DFT results

Hg2NaAlAs2 (Ibam) (at the lattice parameters of K2NaAlAs2) was studied in PBE, where its density of states within about 0.4 eV of the Fermi level equals 0.374 states/eV per atom.
Ta5MoC6 (Cmmm) was studied in WC, where its density of states within about 0.4 eV of the Fermi level equals 0.358 states/eV per atom.
Mo3Si5C8 (P3m1) (+1.5% equibiaxial strain in (0001)) was studied in r²SCAN, where its density of states within about 0.4 eV of the Fermi level equals 0.390 states/eV per atom, its energy relative to the unstrained cell equals 7.152 meV/atom and its mean in-plane stress, positive in tension equals 6.864 GPa.
HfVTi2O8 (Cmmm) (at the lattice parameters of HfNbTi2O8) was studied in PBE (remark: doubtful), where its density of states within about 0.4 eV of the Fermi level equals 0.273 states/eV per atom and its spin polarisation near the Fermi level equals 97.00 %.
Within PW91, Nb8Al2C3N3 (P-3m1) is found to have a density of states within about 0.4 eV of the Fermi level of 0.413 states/eV per atom.
Within r²SCAN, beta-CuSe is found to have a density of states within about 0.4 eV of the Fermi level of 0.347 states/eV per atom.
WMo2ReS8 (P3m1) (+1% equibiaxial strain in (0001)) was studied in optB88-vdW (remark: doubtful: the average over energy may be far from the value at the Fermi level itself, and can even change the other way), where its density of states within about 0.4 eV of the Fermi level equals 0.261 states/eV per atom.
Pd4GeSi (Pmn2_1) (at the lattice parameters of Ni4GeSi) was studied in AM05, where its density of states within about 0.4 eV of the Fermi level equals 0.249 states/eV per atom.
HfTi3Se5O3 (Pmm2) (P = 3 GPa) was studied in r²SCAN, where its density of states within about 0.4 eV of the Fermi level equals 0.201 states/eV per atom.
Within vdW-DF2, RhIr3O8 (P2/m) is found to have a density of states within about 0.4 eV of the Fermi level of 0.556 states/eV per atom.
TaNbW2Se8 (Pm) was studied in PBEsol, where its density of states within about 0.4 eV of the Fermi level equals 0.571 states/eV per atom.
MnCoSb6 (C2/m) was studied in PBE, where its density of states within about 0.4 eV of the Fermi level equals 0.449 states/eV per atom, its spin polarisation near the Fermi level equals -74.32 % and its largest spin moment on one atom equals 2.136 μB.
Within PBE, AgPtCu2Al8 (C222) (remark: doubtful) is found to have a density of states within about 0.4 eV of the Fermi level of 0.342 states/eV per atom.
ZrVO4 (Pmc2_1) (ferromagnetic) was studied in PBEsol, where its density of states within about 0.4 eV of the Fermi level equals 0.230 states/eV per atom and its spin polarisation near the Fermi level equals 76.07 %.
Within r²SCAN, PdNi6Cu2Sn3 (P-3m1) (P = 3 GPa) is found to have a density of states within about 0.4 eV of the Fermi level of 0.529 states/eV per atom.
Cr4ZrMo3N8 (Cm) was studied in r²SCAN, where its density of states within about 0.4 eV of the Fermi level equals 0.515 states/eV per atom.
TaMo5N6 (P3m1) was studied in SCAN, where its density of states within about 0.4 eV of the Fermi level equals 0.679 states/eV per atom.
Within PBEsol, Cu2TeSe (P3m1) is found to have a density of states within about 0.4 eV of the Fermi level of 0.340 states/eV per atom.
Within LDA, Si7C6Ge (R3m) is found to have a density of states within about 0.4 eV of the Fermi level of 0.132 states/eV per atom.
SbB2N3 (P3m1) was studied in LDA, where its density of states within about 0.4 eV of the Fermi level equals 0.107 states/eV per atom.
Within rSCAN, Co (Fm-3m) (ferromagnetic) is found to have a density of states within about 0.4 eV of the Fermi level of 0.743 states/eV per atom, a spin polarisation near the Fermi level of -67.39 % and a largest spin moment on one atom of 1.971 μB. In experiments on Co (cubic close-packed (fcc), nanocrystalline, Fm-3m), the ordered moment is 1.8 μB (film, 21.6 nm, for Co, 300 K, SQUID magnetometry).
Within SCAN, VCo2NiSi2 (P2_1/m) is found to have a density of states within about 0.4 eV of the Fermi level of 0.736 states/eV per atom.
PdCrO2 (C2/m) (+3% uniaxial strain along [010]) was studied in PBE (remark: doubtful: the average over energy may be far from the value at the Fermi level itself, and can even change the other way), where its density of states within about 0.4 eV of the Fermi level equals 0.307 states/eV per atom.
pyrite-type CuSe2 was studied in PBEsol, where its density of states within about 0.4 eV of the Fermi level equals 0.560 states/eV per atom.